Y4FeGa12 (Im-3m): calculated and measured properties

Lattice constant a. Calculations give 8.554 Å with DFT (r2SCAN) and 8.608 Å with DFT (PBE). Measurements give 8.565 Å (298 K, diffraction).

Volume. Calculations give 18.4 Å³/atom with DFT (r2SCAN) and 18.75 Å³/atom with DFT (PBE). In the lab it is 18.48 Å³/atom (298 K, diffraction).